Computed values

Crystal, Symmetry, System, observed, Theory, Remark, Result
ordered Hf₀.₇₅Zr₀.₂₅Se₂, -, "two-dimensional (2D) nanosheet, ε_xx = +6%, other strain components zero, x ∥ shortest lattice vector", -, HSE03, -, computed minimum direct energy gap 1.256 eV
zinc-blende CdTe, -, -, band gap 1.44 eV, HSE06@PBE, -, computed E_g 1.3 eV
ScIn₂GaO₆, No. 146, under uniaxial strain of -2% in the [1-100] direction, -, PBEsol, -, elastic strain energy 3.151 meV per atom; axial stress under uniaxial loading (tensile positive) -4.195 GPa
La2NiAlO6, P4/mmm, at 5 GPa, -, PBE, -, "a 3.804 Å; c 7.537 Å; theoretical density 6.996 g cm⁻³; ⟨d_NN⟩ 2.045 Å; ⟨d_NN⟩ (Ni site, 6-fold coordination) 1.897 Å"
MgCd₃S₂Se₂, No. 8, (001)-plane biaxial strain: -2%, -, PBEsol, -, volume 25 Å^3/atom
MgZnSSe, P3m1, "+2.4% biaxial strain in the (0001) plane, other dimensions held", -, PBE, -, conduction-band effective mass 0.15 m0
Mg₂Al₅, No. 139, under uniaxial strain of +1.2% in the [110] direction, -, PBEsol, -, average transverse strain -0.337 %
TiMo₇, No. 12, "uniaxially strained by -3% along [001], zero transverse strain", -, EAM (force field), -, elastic strain energy 18.26 meV per atom; axial stress under uniaxial loading (tensile positive) -12.99 GPa
NaCl-type ZrAs, -, -, -, PET-OMat-S (machine-learned potential), -, B_0 123 GPa
KAg2PS4, I-42m, at 6 GPa, "KAg2PS4 (I-42m) at ambient pressure: optical gap 2.92 eV (at an unstated temperature, from a Tauc plot)", HSE06@PBE, -, computed E_g 2.0 eV
Al4PAs2Sb, Pmm2, +2.4% uniaxial strain along [100], -, PBEsol, -, elastic strain energy 4.055 meV per atom; axial stress under uniaxial loading (tensile positive) 2.286 GPa
Ni₂Cu₃Al₃, No. 12, -, -, PET-OMat-S (machine-learned potential), -, volume 13 Å^3/atom
AgAuSn2, P-3m1, -, -, PBE, -, frequency of the lowest Γ-point optical mode (negative values denote imaginary frequencies) 62.31 cm^-1
WTiO4, Pmn21, +2.4% shear strain between [010] and [001], -, PBE, "doubtful: the average over energy may be far from the value at the Fermi level itself, and can even change the other way", density of states within about 0.4 eV of the Fermi energy 0.420 states/eV per atom
CaCdZnO₃, No. 156, (0001)-plane biaxial strain: -3%, -, PBE+D3, -, computed E_g 0.7 eV
Hf₂ZrTi₂N₅, No. 139, (001)-plane biaxial strain: -1.5%, -, PET-OMat-S (machine-learned potential), -, elastic strain energy 9.372 meV per atom; mean in-plane normal stress in the tension-positive convention -9.365 GPa